Lu8Te in P-62m by r²SCAN => density 9.92 g/cm³, energy above competing phases -7 meV/atom, cohesive energy 4.41 eV/atom, states at Fermi level 0.84 per eV per atom
monoclinic B2S2O9 in #5 by PBE => density 2.34 g/cm³, energy above competing phases 12 meV/atom, cohesive energy 5.17 eV/atom
monoclinic Fe4Cu3LaO12 in #12 by HSE06 => largest atomic moment 3.70 μB, magnetisation 0.00 T; vs measured: Fe4Cu3LaO12 (Im-3): ordered moment 4.03 μB (for Fe, 50 K, neutron powder diffraction)
monoclinic Cd3NaRbO4 in #8 by r²SCAN => calculated band gap 0.87 eV
triclinic LiH4PO5 in #1 by a learned potential, which relaxed it where DFT didn't => formation energy, as a learned potential alone relaxes it -1.755 eV per atom
orthorhombic NiCoMg in #38 by r²SCAN => density 6.03 g/cm³, energy above competing phases 27 meV/atom, cohesive energy 3.77 eV/atom, states at Fermi level 0.63 per eV per atom
ThSbSe in P4/nmm by HSEsol => density 9.26 g/cm³, energy above competing phases 27 meV/atom
monoclinic SnI2F2 in #13 by r²SCAN+rVV10 => net moment 0.00 μB/atom
KSe in P-62m by PBE => net moment 0.00 μB/atom
hexagonal Al9Co2Ba in #191 by r²SCAN => energy of formation -0.42 eV/atom
tetragonal CaNaP in #129 by r²SCAN => density 2.28 g/cm³, energy above competing phases 36 meV/atom, cohesive energy 3.15 eV/atom
monoclinic AlCu2BSe4 in #7 by r²SCAN => net moment 0.00 μB/atom
perovskite KNiF3 in Pm-3m by r²SCAN => net moment 0.00 μB/atom
trigonal Be2UC2 in #164, compare: unasked by BEEF-vdW => formation energy in BEEF-vdW -0.133 eV per atom, spread of the formation energy over BEEF-vdW's ensemble 0.151 eV per atom
tetragonal LiNaO in #129 by r²SCAN+rVV10 => energy of formation -1.69 eV/atom
cubic SnPbEu6O2 in #225 by r²SCAN => largest atomic moment 6.69 μB, magnetisation 1.94 T, size of the spin polarisation at Fermi level 97 %, lead of parallel spins over the best other order 25 meV per magnetic atom